DFT results

With HSE, we obtain for Cl4 K1 Tl1 [No. 88] a computed E_g^dir of 3.65 eV.
Calculations on Ga1 Li5 Se4 [No. 121] with HSE yield a computed E_g^dir of 3.11 eV, a density of 3.45 g/cc and a decomposition energy ΔE_d (compound minus competing phases) of 83 meV per atom. In the lab, Ga1 Li5 Se4 (monoclinic Li5GaS4-type, P21/m) shows a band gap of 3.2 eV (powder, diffuse reflectance spectroscopy).